## Ru2Rh3Pt4 [C2/m], (100) surface, 16.4 Å film
HSE06 hybrid DFT results
E_vac − E_F: 5.01 eV

## Ga3InZn4Ca2 [P-4m2, tetragonal], neutral vacant Zn site (Va_Zn) (site 1 of 3), vs. pure elements, 30 atoms/cell
HSE06 hybrid DFT results
remark: doubtful: it includes the strain energy of another functional's geometry
energy of formation: 1.35 eV

## Cu3SrGe2 [C2/m, monoclinic]
WC results
D(E) averaged from about 0.4 eV below to about 0.4 eV above E_F: 0.397 states/eV per atom

## Mo2TiS5Se, As incorporated on the S sublattice (As_S) (site 1 of 5) in a sheet, 1 in every 15 substituted
WC results
calculated largest eigenvalue gap in the neighborhood of the Fermi level: 0.967 eV
calculated electronic gap between occupied and empty levels: 0.000 eV

## wurtz-stannite CdCu2SiS4, Sn incorporated on the S sublattice (Sn_S) (site 2 of 3), 1 in every 16 substituted
HSE06 hybrid DFT results
remark: doubtful
calculated largest eigenvalue gap in the neighborhood of the Fermi level: 0.761 eV
experiment: undoped CdCu2SiS4 (Pmn21): band gap = 2.52 eV (powder, UV/Vis/NIR diffuse reflectance)

## Cu9ScMg2 [C2/m, monoclinic], neutral vacant Cu site (Va_Cu) (site 3 of 3), 36-atom supercell
r2SCAN meta-GGA results
D(E) averaged from about 0.4 eV below to about 0.4 eV above E_F: 0.445 states/eV per atom

## Ca4NAsTe [Cmcm, orthorhombic], P incorporated on the As sublattice (P_As), 1 in every 4 substituted
HSE12 results
calculated largest eigenvalue gap in the neighborhood of the Fermi level: 1.801 eV
calculated electronic gap between occupied and empty levels: 1.801 eV

## Mg2Ga [P31m], neutral Mg vacancy (13-fold site), 54-atom cell, Ga-rich
MS-PBEl results
remark: doubtful: it includes the strain energy of another functional's geometry
energy of formation: 0.79 eV

## Mo2VCsO8 [P-3m1, trigonal]
v2-sregTM results
total magnetic moment per atom: 0.17 μ_B/atom

## Ga2Pd8Ge [Immm, orthorhombic], (010)-oriented surface, 10.5 Å thick layer
r2SCAN meta-GGA results
D(E) averaged from about 0.2 eV below to about 0.2 eV above E_F: 0.392 states/eV per atom

## Ga2Te5 (digallium pentatelluride) [I4/m, tetragonal], Mn incorporated on the Te sublattice (Mn_Te) (4-fold site), 1 in every 20 substituted
HSE06 hybrid DFT results
calculated largest eigenvalue gap in the neighborhood of the Fermi level: 1.347 eV
calculated electronic gap between occupied and empty levels: 1.347 eV
net spin magnetic moment per cell: 5 Bohr magnetons
highest spin magnetic moment among all atomic sites: 4.717 Bohr magnetons
experiment: Ga2Te5 (I4/m): smallest direct gap = 1.36 eV (film, optical absorption corrected for scattering)

## stannite-type ZnCu2SiTe4, Bi incorporated on the Te sublattice (Bi_Te), 1 in every 16 substituted
r2SCAN meta-GGA results
cell length a: 5.972 Å
c: 11.98 Å
average distance from the impurity site to the 4 nearest atoms: 2.646 Å
volume change per atom: 0.287 %